Within GFN1-xTB (tight binding), NiAs-type AlAs in P63/mmc (+1.2% biaxial strain in the (0001) plane) (remark: doubtful: it relaxed to a cell whose proportions differ from the given one's by over 8%) is found to have a mean atomic volume of 17 Å³/atom. When unstrained AlAs (F-43m) is measured, the volume is 22.67 Å³/atom (diffraction).
rock-salt MgTe was studied in LAK, where its mean atomic volume equals 27 Å³/atom. In experiments on MgTe (P63mc), the volume is 32.42 Å³/atom (diffraction).
hexagonal La-Ir-Cu compound LaIrCu in P-6m2, no. 187 was studied in r²SCAN, where its mean atomic volume equals 21 Å³/atom.
tetragonal Ba-Rh-Ir-Al compound BaRhIrAl2 in I-4m2, no. 119 was studied in SG4, where its mean atomic volume equals 20 Å³/atom.
Within DFT-LDA, 1T-TiS2 in P-3m1, no. 164 (under uniaxial strain of -2% in the [11-20] direction) is found to have a mean atomic volume of 17 Å³/atom. In the lab, unstrained TiS2 (P-3m1) shows a volume of 18.96 Å³/atom (diffraction).
KAuO2 in Cmcm was studied in HSE, where its mean atomic volume equals 20 Å³/atom. In the lab, KAuO2 (Pmmm) shows a volume of 15.75 Å³/atom (diffraction).
Within OFR2, tetragonal Hf-Nb-Cu compound Hf2Nb2Cu in I4/mmm, no. 139 is found to have a mean atomic volume of 18 Å³/atom.
rhombohedral ZnGePAs in R3m, no. 160 (under 4 GPa pressure) was studied in DFT-LDA, where its mean atomic volume equals 20 Å³/atom.
rhombohedral YAl3O6 (yttrium aluminum oxide) in R3, no. 146 (under uniaxial strain of +0.75% in the [0001] direction) was studied in HISS, where its mean atomic volume equals 10 Å³/atom.
Al2PBi in I-42d (-3% uniaxial strain along [001]) was studied in PET-OMat-S (machine-learned potential), where its mean atomic volume equals 26 Å³/atom.
Within SevenNet-l3i5 (machine-learned potential), monoclinic Ni-Pd-Ag compound NiPd3Ag in C2/c, no. 15 is found to have a mean atomic volume of 15 Å³/atom.
monoclinic AlB5P5As in Pm, no. 6 (under uniaxial strain of +1% in the [010] direction) was studied in HISS, where its mean atomic volume equals 13 Å³/atom.
Within MS-B86bl, rhombohedral Hf2ZnN (hafnium zinc nitride) in R-3m, no. 166 (biaxial ε∥ = +2.4%, (0001) plane) is found to have a mean atomic volume of 16 Å³/atom.
TiNi4 in I4/m was studied in EAM (force field), where its mean atomic volume equals 12 Å³/atom.
Within SevenNet-0+D3(BJ) (machine-learned potential), trigonal NaInRuH6 (sodium indium ruthenium hydride) in P312, no. 149 is found to have a mean atomic volume of 11 Å³/atom.
Within PBEsol0, rhombohedral Mg2CdZn2O5 (magnesium cadmium zinc oxide) in R3m, no. 160 is found to have a mean atomic volume of 12 Å³/atom.